Simulation summary

Within r²SCAN, the (10$\bar{1}$) Sr$_{5}$Si$_{2}$N$_{6}$ surface in C2/m (remark: perhaps lowered by a distortion) is found to have a surface energy of 0.9 J/m2.

Within r²SCAN, the (31-2) surface of Hf2GaAl in C2/m is found to have a surface energy of 1.8 J/m2.

the (110) ZnCN$_{2}$ surface in I$\bar{4}$2d was studied in r²SCAN, where its ionization potential equals 6.3 eV.

NaLiSbAsO$_{6}$ in R3 was studied in HSE, where its calculated least direct gap equals 5.19 eV.

TlBa$_{4}$In$_{3}$O$_{10}$ in Pma2 was studied in r²SCAN, where its shear modulus equals 41 GPa and its Young's modulus equals 108 GPa.

ThAl4C4 in I4/m (elements: metals) was studied in r²SCAN, where its energy of the cheapest swap of two unlike atoms equals 5.24 eV.

Within r²SCAN, Rb$_{2}$CaCdF$_{6}$ in P4/mcc is found to have a bulk modulus of 56 GPa.

Within r²SCAN+rVV10, Zr$_{2}$Ga$_{5}$Te$_{2}$ in I4/mmm is found to have a volume of 20 Å³/atom.

Zr(CN$_{2}$)$_{2}$ in P4$_{2}$/mnm was studied in r²SCAN, where its magnetic moment equals 0.0 μB/atom.

Within HSE, NiIn$_{4}$Nb$_{5}$O$_{20}$ in P2/c is found to have a calculated band gap of 1.9 eV.

Zn$_{3}$Si$_{2}$P$_{2}$Se$_{4}$ in I$\bar{4}$2d was studied in r²SCAN, where its formation energy equals -0.6 eV/atom.

Mg63Zn8GeN48 in Cm was studied in HSE, where its calculated band gap equals 1.4 eV.

the (001) PdH$_{2}$TeO$_{6}$ surface in P1 was studied in r²SCAN+rVV10, where its surface energy equals 0.4 J/m2.

Within r²SCAN+rVV10, the (0001) CsK$_{2}$Sb surface in P$\bar{3}$m1 is found to have a semilocal electron affinity of 1.09 eV and a semilocal ionisation energy of 1.87 eV. Experiment gives CsK2Sb (Fm-3m) an electron affinity of 1.1 eV and an ionisation energy of 1.93 eV (film, photoemission spectral response).

cubic BaSnO$_{3}$ in Pm$\bar{3}$m was studied in the study of doping limits (r²SCAN, against HSE06's band edges), where its p-type doping limit above the valence-band top equals 0.75 eV and its n-type doping limit below the conduction-band bottom equals -1.79 eV.

Pd$_{4}$AgTl$_{3}$ in P4/mmm was studied in r²SCAN, where its volume equals 18 Å³/atom.